Simulation summary

- MnP-type NiSi, +0.5% uniaxial deformation along [010]: GGA-PBE maximum distance from Ni to its first-shell neighbors 2.700 Å, average transverse strain -0.207 %
- M'-YTaO4 (P2/c): r²SCAN theoretical VBM–CBM gap 4.5 eV; vs measured: optical gap 5.1 eV (at an unstated temperature, from absorption and luminescence, on a powder)
- MnBi2Te4 (R-3m): rev-vdW-DF2 average volume per atom 32 Å^3/atom; vs measured: volume 31.69 Å³/atom (diffraction)
- PbZnSeTe (R3m): rVV10 elastic stiffness c33 28.85 GPa, elastic stiffness c44 5.46 GPa
- marcasite FeTe2, [010] axis strained by +2%, remaining dimensions unchanged: GGA-PBE energy difference ΔE with respect to the unstrained lattice 5.616 meV/atom, applied uniaxial stress (σ > 0 for tension) 4.097 GPa
- alpha-Hf: SevenNet-l3i5 (machine-learned potential) average volume per atom 22 Å^3/atom; vs measured: volume 22.35 Å³/atom (diffraction)
- ordered Al0.75In0.25 (I4/mmm): PET-OMat-S (machine-learned potential) (remark: without LO-TO splitting) highest optical phonon frequency at Γ 235 1/cm
- MoTaN2 (P4/mmm): GGA-PBEsol (remark: without LO-TO splitting) highest optical phonon frequency at Γ 481 1/cm
- tetragonal ZrOS, +1% uniaxial deformation along [110]: r²SCAN electron effective mass 0.43 m_e
- RbCrPbO4 (Pnma): PBE+U ΔEf -1.8 eV per atom
- Mg2Zn3CdO6 (Cm), -1.5% uniaxial deformation along [010]: GGA-PBEsol average volume per atom 12 Å^3/atom
- ordered AlP0.5As0.5 (R3m): GGA-PBE transverse acoustic velocity vT in polycrystalline form 3.803 km s⁻¹, Debye temperature from elastic wave velocities 447.9 K
- ordered Ga0.5Al0.5As (P3m1): GGA-PBE average volume per atom 24 Å^3/atom
- NbMo3 (Cmmm), +1% uniaxial strain along [010]: r²SCAN lattice constant a 3.179 Å, b 4.559 Å, unit-cell parameter c 8.966 Å, ρ 9.732 g/cm^3, ⟨dNN⟩ 2.720 Å, minimum first-shell distance around Nb 2.779 Å
- Al4PAs2Sb (Pm): GGA-PBEsol (remark: doubtful) mean high-frequency relative permittivity 10.11
- ordered W0.5Mo0.5B (I-4m2): LDA density of states within about 0.2 eV of the Fermi energy 0.330 states/eV per atom
- Cs2TlNiF6 (Fm-3m), at 15 GPa: r²SCAN total magnetic moment per atom 0.1 μ_B/atom
- Cd6SeSTe4 (P3): PET-OMAD-S (machine-learned potential) average volume per atom 31 Å^3/atom
- NbRu (P4/mmm), +2.4% uniaxial strain along [110], other dimensions held: GGA-PBE (remark: doubtful) energy difference ΔE with respect to the unstrained lattice 7.538 meV/atom
- SrGe6N8 (Imm2): GGA-PBE (remark: doubtful) electron effective mass 0.90 m_e
- RuNbO4 (I-4m2): PBE+U density of states within about 0.2 eV of the Fermi energy 0.585 states/eV per atom
- WO3 (Pm-3m): PET-OMAD-S (machine-learned potential) VRH shear modulus G 125.0 GPa, VRH-averaged elastic modulus E 318.3 GPa, ΔE relative to P6/mmm -3.35 meV/atom, VRH Poisson's ratio 0.273, vL (polycrystal) 7.575 km s⁻¹, transverse acoustic velocity vT in polycrystalline form 4.231 km s⁻¹
- Cs3Cl2Br (P-3m1): optB88-vdW ΔEf -2.2 eV per atom
- Hf3NiSi4 (Pm), +2.25% biaxial strain in the (010) plane, other dimensions held: GGA-PBEsol density of states within about 0.2 eV of the Fermi energy 0.494 states/eV per atom, energy difference ΔE with respect to the unstrained lattice 14.22 meV/atom, direction-averaged in-plane stress σip (positive for tension) 6.030 GPa